Simulation summary

MACE-MPA-0 (machine-learned potential) predicts that In2CO (space group P4/mmm, tetragonal) (-1% biaxial strain in the (001) plane) has an atomic volume of 13.5 Å³/atom.
MACE-MPA-0 (machine-learned potential) predicts that LaLuO3 (lanthanum lutetium oxide) (space group P3m1, trigonal) (+0.8% biaxial strain in the (0001) plane) has an atomic volume of 14.8 Å³/atom.
HSE06@PBE predicts that Cd2HgZnS4 (space group P3m1) (+1.6% biaxial strain in the (0001) plane) has a calculated electronic band gap of 1.58 eV.
r²SCAN predicts that WNb3Si4 (space group Pm, monoclinic) (remark: doubtful: it includes the strain energy of another functional's geometry) has a heat of formation of -0.40 eV atom⁻¹.
GGA-PBE predicts that Ti3VSi4 (space group Pmmm, orthorhombic) (-2.4% uniaxial strain along [100]) has a density of electronic states g(E) within roughly 0.2 eV on either side of the Fermi level of 0.584 states/eV per atom.
r²SCAN predicts that Mn3GaN (manganese gallium nitride) (space group Pm-3m, cubic) has a density of electronic states g(E) within roughly 0.2 eV on either side of the Fermi level of 0.682 states/eV per atom, a spin polarization near the Fermi level of -35.64 % and a maximum atom-resolved spin moment of 2.886 μB. In experiments on it, the ordered moment is 2.34 μB (cubic, for Mn, 4.2 K).
r²SCAN predicts that Pb2ZrSnO6 (space group Amm2, orthorhombic) (+1% biaxial strain in the (001) plane) has a calculated smallest direct gap of 2.734 eV.
GGA-PBE predicts that Sn2Pb3Si3 (space group R3m) (-1% biaxial strain in the (0001) plane) has a density of electronic states g(E) within roughly 0.2 eV on either side of the Fermi level of 0.138 states/eV per atom, an elastic strain energy of 1.784 meV atom⁻¹ and an avg. in-plane stress (+ = tension) of -0.885 GPa.
GGA-PBEsol gives an ultrathin sheet of BiSBr (bismuth thiobromide) (+0.75% biaxial strain in its plane) an effective mass of electrons of 0.13 m_e.
GGA-PBEsol gives L12 Fe3Ni (space group Pm-3m) (-1.2% biaxial strain in the (111) plane) an atomic volume of 10.4 Å³/atom.
GGA-PBE gives Pb2SnTiO6 (space group P4/mmm) an atomic volume of 13.2 Å³/atom.
PET-MAD-S 1.6 (machine-learned potential) predicts that B2 AuZn (-2% biaxial strain in the (001) plane) has an atomic volume of 15.6 Å³/atom. As measured, unstrained AuZn (Pm-3m) has a volume of 16.23 Å³/atom (diffraction).
MACE-MPA-0 (machine-learned potential) gives ordered Sn0.3Si0.7 (space group R3m, rhombohedral) a heat of formation of 0.14 eV atom⁻¹.
GGA-PBEsol predicts that Pb4Hg4S7Se (space group Cm) has a calculated electronic band gap of 1.01 eV.
HSE06@PBE gives ordered LaTa0.5Nb0.5O4 (space group C2, monoclinic) (-0.75% biaxial strain in the (100) plane) a calculated electronic band gap of 5.74 eV.
PET-OMat-S (machine-learned potential) gives ordered ZnS0.75Se0.25 (space group Pm, monoclinic) (-0.75% uniaxial strain along [001]) an elastic strain energy of 0.334 meV atom⁻¹ and a uniaxial stress σ (positive in tension) of -0.655 GPa.